Calculated properties

Task: estimate the SevenNet-l3i5 (machine-learned potential) result for CaLa2SnO6 (space group #148).
Answer: ΔHf -2.8 eV/atom

Q: What does PBE give for Mg4TiN4 (space group #215)?
A: The lowest optical-branch frequency at the BZ center (negative for an imaginary mode) is 191.2 cm^-1, the mean clamped-ion dielectric constant is 6.349, the static refractive index n(0) averaged over directions is 2.520 and the Δn (ne − no) is 0.000.

Q: What does PBE give for orthorhombic NiGe (space group #62) (under uniaxial strain of +2% in the [010] direction)?
A: The volume is 14 Å³ per atom.
Experiment gives unstrained NiGe (Pnma) a volume of 13.40 Å³/atom (diffraction).

Task: estimate the PBE result for MgMnTe2 (space group #164) (remark: not the ground state).
Answer: calculated band-gap energy 0.0 eV

Q: What does PBEsol give for BaCrSTe (space group #25) (remark: doubtful)?
A: The a is 4.475 angstrom.

Q: What does SevenNet-l3i5 (machine-learned potential) give for BaSrHf2O6 (space group #123) (+2% axial strain along [001] at fixed cross-section)?
A: The ΔE vs. the undeformed cell is 5.436 meV/atom and the uniaxial stress σ (positive in tension) is 5.786 GPa.

Q: What does EAM (force field) give for CoNiAl2 (space group #123) (+1% biaxial strain parallel to (001))?
A: The ΔE vs. the undeformed cell is 1.668 meV/atom and the mean in-plane normal stress in the tension-positive convention is 2.311 GPa.

Q: What does PET-OMAD-S (machine-learned potential) give for GeSc2SeTe3 (space group Imm2)?
A: The volume is 27 Å³ per atom.

Q: What does PBEsol give for TaZrCN (space group R3m)?
A: The DOS within ~0.2 eV of EF is 0.297 states/eV per atom and the mean carrier speed at the Fermi energy is 7.583 10⁵ m/s.

Task: estimate the PET-OMAD-S (machine-learned potential) result for Ag6PAs (space group #187).
Answer: ΔHf 0.1 eV/atom

Task: estimate the PET-OMat-S (machine-learned potential) result for Ge3C (space group #10).
Answer: Hill-averaged shear modulus GH 45.01 GPa, isotropic Young's modulus in the Voigt–Reuss–Hill (VRH) scheme 111.0 GPa, Poisson's ratio from the Hill-averaged bulk and shear moduli 0.233, polycrystalline P-wave velocity 4.949 km s⁻¹, transverse wave speed cT in a polycrystalline solid 2.921 km s⁻¹ and Debye temperature ΘD from the average sound velocity 367.1 K

Task: estimate the PBEsol result for omega-phase Ti.
Answer: lowest optical-branch frequency at the BZ center (negative for an imaginary mode) 138.1 cm^-1

Q: What does LDA give for CuAsN2 (space group #122)?
A: The volume is 11 Å³ per atom.

Q: What does r2SCAN give for LaYAl2O6 (space group #155) (under uniaxial strain of +2.4% in the [11-20] direction)?
A: The volume is 11 Å³ per atom.

Q: What does r2SCAN give for Sr2HfTiO6 (space group #83)?
A: The conduction-band effective mass is 0.72 m₀.

Q: What does GFN1-xTB (tight binding) give for PbSi11 (space group #156) (remark: without LO-TO splitting)?
A: The top zone-centre optical mode is 453 cm^-1.

Q: What does PBE give for LiAgF2 (space group #166) (-3% axial strain along [1-100] at fixed cross-section)?
A: The ΔE vs. the undeformed cell is 2.798 meV/atom and the uniaxial stress σ (positive in tension) is -2.473 GPa.

Task: estimate the PBEsol result for MgZnGeSb2 (space group #187).
Answer: DOS within ~0.2 eV of EF 0.385 states/eV per atom

Task: estimate the PBEsol result for Ga2AlSbAs2 (space group #156) (remark: without LO-TO splitting).
Answer: top zone-centre optical mode 364 cm^-1

Q: What does PBE give for HfZrN2 (space group P4/mmm)?
A: The K0 is 260 GPa.

Q: What does PET-OMAD-S (machine-learned potential) give for GaAlN2 (space group P3m1) (-2.4% biaxial strain in the (0001) plane, other dimensions held)?
A: The ΔE vs. the undeformed cell is 19.66 meV/atom and the mean in-plane normal stress in the tension-positive convention is -12.66 GPa.

Task: estimate the PBE result for Ti3Nb2CN4 (space group R3m) (+1% uniaxial strain along [0001]).
Answer: DOS within ~0.2 eV of EF 0.353 states/eV per atom

Q: What does PBEsol give for CdCoO2 (space group #115) (under uniaxial strain of +0.5% in the [110] direction)?
A: The a is 3.351 angstrom, the lattice parameter c is 4.791 angstrom, the calculated density is 6.278 g/cm^3, the average nearest-neighbour interatomic distance is 1.998 angstrom, the minimum first-shell distance around Cd is 2.211 angstrom and the distance from cadmium to the furthest atom in its first coordination sphere is 2.211 angstrom.

Task: estimate the PBE result for NbMoCo6 (space group #123).
Answer: DOS within ~0.2 eV of EF 0.921 states/eV per atom, spin polarisation in the vicinity of the Fermi level 8.31 % and maximum local spin moment 0.285 Bohr magnetons